zinc-blende gallium mononitride, (110) facet, 8.1 Å film by HSE06@PBE => calculated band gap E_g 2.75 eV [expt.: bulk GaN (zincblende, F-43m): band gap = 3.23 eV (direct, modulated photoreflectance)]
indium aluminum gallium oxide (InAl₂GaO₆) (No. 146) by HSE06@PBE => calculated band gap E_g 4.48 eV
ZrSnSi2O8 (P1) by HSE06@PBE => calculated band gap E_g 5.10 eV
La₃Ni₂B₂N₃ (No. 139), (100) facet, 7.4 Å film by DFT-PBEsol => calculated band gap E_g 0.00 eV [expt.: bulk La3Ni2B2N3 (I4/mmm): band gap = 0 eV (a metal, no gap)]
HfZrO4 (I41/a), (110) surface, 7.1 Å film by HSE06@PBE => calculated band gap E_g 5.58 eV
LuTaO4 (Pc), (010) surface, 5.0 Å film by hybrid DFT (HSE06) => calculated band gap E_g 5.70 eV
SnSiO₄ (No. 65), (010) facet, 12.9 Å film by PBE0@PBE => calculated band gap E_g 4.01 eV
SrCd2Sb2 (P-3m1), (11-20) surface, 4.8 Å film by DFT-PBE => calculated band gap E_g 1.30 eV
Mg₃CdHg₅Zn₃S₁₂ (No. 157) by HSE06@PBE => calculated band gap E_g 1.78 eV
VMoO5 (P4/n), sheet, 2 layers by r2SCAN+D3(BJ) => calculated band gap E_g 0.68 eV [expt.: bulk VMoO5 (P4/n): optical gap = 0.9 eV (direct allowed extrapolation, lower of two edges, photoacoustic spectroscopy)]
tetragonal BaNi2As2 (I4/mmm), (101) surface, 11.6 Å film by DFT-PBE => calculated band gap E_g 0.00 eV [expt.: bulk BaNi2As2 (I4/mmm): band gap = 0 eV (metallic, no gap)]
Ti-Co-Ni-Al compound TiCoNi₂Al₂ (No. 38), (010) facet, 8.3 Å film by DFT-PBEsol => calculated band gap E_g 0.00 eV